First-principles data

At the PBEsol+D3(BJ) level, ordered Al0.5Ga1.5PBi in C2 shows a computed band-gap energy of 0.36 eV. At the MACE-MPA-0+D3(BJ) (machine-learned potential) level, ZrSn2S4Se2 in P3m1 (-3% uniaxial strain along [11-20]) (remark: without LO-TO splitting) shows an ω_max(Γ) of 345 cm^-1. As measured, LiO (P63/mmc) has a volume of 8.47 Å³/atom (diffraction). According to DFT (PBEsol), LiO in P42/mnm has a volume of 9.7 Å³/atom. According to DFT (PBEsol), RbZnP in P-6m2 has a bulk modulus K of 40 GPa. At the DD-r2SCANH+SOC level, BiAlF6 in R-3 shows a computed lowest direct band-gap energy E_dir of 8.971 eV. At the DFT (PBEsol) level, KLiTlTaSe4 in I222 (remark: without LO-TO splitting) shows an ω_max(Γ) of 294 cm^-1. At the optB88-vdW level, Ag3TiF7 in R3m (+2% uniaxial strain along [11-20]) shows a computed band-gap energy of 1.59 eV. According to DFT (r2SCAN), Mg3Pb4S7 in R-3m (+2.25% uniaxial strain along [0001], other dimensions held) has a lowest optical-branch frequency at the BZ center (negative for an imaginary mode) of 28.37 cm^-1. According to PET-OMat-S (machine-learned potential), B3N2P in I-4m2 has a lowest optical-branch frequency at the BZ center (negative for an imaginary mode) of 315.8 cm^-1, a Tr(κL)/3 at 300 K of 152.0 W/mK, a phonon thermal conductivity perpendicular to the c-axis at 300 K of 175.4 W/mK, a c-axis lattice thermal conductivity at 300 K of 105.2 W/mK and a mean κ_lat of the monoisotopic crystal at T = 300 K of 166.1 W/mK. According to DFT (PBEsol), Sc2HfZn in P4/mmm has a bulk modulus K of 80 GPa. According to GW (G0W0@HSE06), AlNbO4 in F-43m (on the lattice of AlVO4) has a computed lowest direct band-gap energy E_dir of 7.833 eV. According to DFT (PBEsol), CdPb3Sn2S6 in Pm has a volume of 24.2 Å³/atom. At the DFT (r2SCAN) level, AuZrAsO5 in C2/c shows a volume of 14.9 Å³/atom. According to HISS, Au2Cu in I4/mmm has a computed band-gap energy of 0.00 eV. At the DFT (r2SCAN) level, Mg4ZnCdS6 in C2/m (at 10 GPa) shows a longest Zn–X distance (X = first-shell neighbor) of 2.506 Å and a dilatation ΔV/V of -9.407 %. At the BLYP level, ZnInAl3 in Cm shows an average DOS within approximately ±0.4 eV of the Fermi level of 0.390 states/eV per atom.